Computed values

IrAsI, free-standing 2D crystal, under an in-plane biaxial strain of -3% / WC / calculated band-gap energy 0.00 eV
InAlAsSb (space group P3m1), under biaxial strain of +1.5% in the (10-10) plane / r2SCAN+D4 (remark: without LO-TO splitting) / highest-frequency Γ mode without LO–TO splitting 338 cm^-1
rock-salt YS / SevenNet-l3i5 (machine-learned potential) / arithmetic mean of the Voigt and Reuss shear moduli 29.78 GPa / VRH-averaged elastic modulus E 80.93 GPa / elastic constant C11 197.6 GPa / elastic constant C12 44.62 GPa / elastic constant C44 13.87 GPa / Poisson's ratio ν_H in the Hill approximation 0.359 [experiment: shear modulus = 48.88 GPa (NaCl type, polycrystal), Young's modulus = 125.5 GPa (single crystal, isotropic average of ultrasonic single-crystal elastic constants), C11 = 250 GPa, C12 = 20 GPa, C44 = 30 GPa, Poisson's ratio = 0.284 (single crystal, isotropic average of ultrasonic single-crystal elastic constants)]
Ta4GaTe4Se4 (space group F-43m) / LAK (remark: doubtful: the average over energy may be far from the value at the Fermi level itself, and can even change the other way) / DOS near E_F (about ±0.4 eV) 0.584 states/eV per atom